Computed values

PbO, two-dimensional (2D) nanosheet
functional: HSE06
calculated bandgap: 3.36 eV

TeO$_{3}$ in R-3c, (0001) plane strained biaxially by -3%
functional: HSE06@PBE
calculated bandgap: 2.71 eV
measured: unstrained TeO3 (VF3-type rhombohedral (phase I, beta-TeO3), R-3c): band gap = 3.25 eV (powder)

zinc blende BSb
functional: GW (G₀W₀@PBE)
calculated bandgap: 1.12 eV

CrB-type CaSi, 4 GPa
functional: LDA
calculated bandgap: 0.00 eV

La$_{2}$SbBi in R-3m
functional: r²SCAN
calculated bandgap: 0.00 eV

GeBi2S2Te2, sheet
functional: HSE06
remark: doubtful: the step to a band edge, which was taken from another method's bands, may not hold here
calculated bandgap: 0.27 eV

ordered WS$_{0.5}$Se$_{1.5}$ in P-3m1
functional: r²SCAN
calculated bandgap: 0.76 eV

Cd$_{6}$S$_{5}$Se in Cm, (001) in-plane biaxial strain of +3%, no out-of-plane cell relaxation
functional: HSE06@PBE
calculated bandgap: 1.75 eV